Calculations on BaY2Au3Ge3 (P-3m1) with PBE yield an average volume per atom of 24 Å^3/atom.
With r2SCAN, we obtain for K8Nb2O9 (P-1) an average volume per atom of 20 Å^3/atom.
With r2SCAN+rVV10, we obtain for SrBNCl2 (R3m) (no spin) an average volume per atom of 22 Å^3/atom.
Calculations on La2SF4 (R-3m) with r2SCAN yield an average volume per atom of 16 Å^3/atom.
With r2SCAN, we obtain for Ru2GaGe (Fm-3m) an average volume per atom of 13 Å^3/atom.
Calculations on Mg4PtO6 (C2/m) with r2SCAN yield an average volume per atom of 10 Å^3/atom.
Calculations on BaTh4IrPt4 (Cmcm) with r2SCAN+rVV10 yield an average volume per atom of 25 Å^3/atom.
Calculations on GaAl3O6 (R3) with r2SCAN yield an average volume per atom of 9 Å^3/atom.
With r2SCAN+rVV10, we obtain for Cs2CuNbTe4 (C2) an average volume per atom of 39 Å^3/atom.
Calculations on AgCdInS3 (P1) with r2SCAN yield an average volume per atom of 25 Å^3/atom.
With r2SCAN+rVV10, we obtain for β-PbO (Pbcm) an average volume per atom of 19 Å^3/atom. In experiments on it, the volume is 19.08 Å³/atom (diffraction).
Calculations on BaLu11Ir12 (P4/mmm) with r2SCAN yield an average volume per atom of 19 Å^3/atom.
Calculations on BaZnSi (P63/mmc) with PBE yield an average volume per atom of 27 Å^3/atom. In experiments on it, the volume is 26.90 Å³/atom (diffraction).
Calculations on Ni3Sb2Se2 (P-3m1) with r2SCAN yield an average volume per atom of 18 Å^3/atom.
With PBEsol, we obtain for LiYPtSn (F-43m) an average volume per atom of 18 Å^3/atom.
With PBEsol, we obtain for LaOF (Fddd) an average volume per atom of 16 Å^3/atom. In the lab, LaOF (R-3m) shows a volume of 15.96 Å³/atom (diffraction).
Calculations on Ba2CaH6 (P-3m1) with r2SCAN yield an average volume per atom of 16 Å^3/atom.
Calculations on KBaAs (F-43m) with r2SCAN yield an average volume per atom of 40 Å^3/atom.
Calculations on Be4P6N12Te (I-43m) with r2SCAN yield an average volume per atom of 11 Å^3/atom.
Calculations on Ni2Cu5Zn4 (C2/m) with r2SCAN yield an average volume per atom of 12 Å^3/atom.
With r2SCAN, we obtain for DyRu3B2 (P6/mmm) an average volume per atom of 13 Å^3/atom. When it is measured, the volume is 13.08 Å³/atom (diffraction).
Calculations on BaAuAs (Cmcm) with r2SCAN+rVV10 yield an average volume per atom of 29 Å^3/atom.
Calculations on Tb2Ni2Cd (Cmmm) with r2SCAN yield an average volume per atom of 20 Å^3/atom.
Calculations on WMoSi3 (P4/nmm) with r2SCAN yield an average volume per atom of 14 Å^3/atom.
With r2SCAN+rVV10, we obtain for LaSb2 (I4/mmm) an average volume per atom of 34 Å^3/atom.
With r2SCAN+rVV10, we obtain for CsPaO3 (Cmmm) an average volume per atom of 18 Å^3/atom.
With r2SCAN, we obtain for potassium hexafluoroaluminate (Fm-3m) an average volume per atom of 16 Å^3/atom.
Calculations on YAc3 (Pm-3m) with PBE yield an average volume per atom of 42 Å^3/atom.
With r2SCAN, we obtain for CaCuAs (P4/nmm) an average volume per atom of 19 Å^3/atom.
With r2SCAN+rVV10, we obtain for KCd4P3 (R-3m) an average volume per atom of 24 Å^3/atom. When KCd4P3 (R-3m) is measured, the volume is 24.20 Å³/atom (200 K, diffraction).
With r2SCAN, we obtain for PaUAs4 (Pmma) an average volume per atom of 22 Å^3/atom.
With r2SCAN+rVV10, we obtain for marcasite-type NiSe2 (Pnnm) an average volume per atom of 18 Å^3/atom. In experiments on NiSe2 (Pa-3), the volume is 17.67 Å³/atom (diffraction).